rhombohedral Rb₄BaI₆ (space group R3̄c) was studied in hybrid DFT (HSE06), where its computed minimum direct band gap equals 4.76 eV. Within r2SCAN+rVV10, hcp zirconium (NM calculation) is found to have an atomic volume of 23 Å³/atom. Experiment gives Zr (P63/mmc) a volume of 23.28 Å³/atom (diffraction). a L12 ScPd₃(111) slab was studied in RPA, on RPBE's structures, where its RPA adsorption energy of H equals -0.75 eV. Within DFT (r2SCAN), rhombohedral Ag₂Zn(CO₃)₂ (space group R3̄) is found to have a density of 5.46 g/cm^3, a formation energy with respect to competing phases of 35 meV/atom and a cohesive energy per atom of 4.73 eV per atom.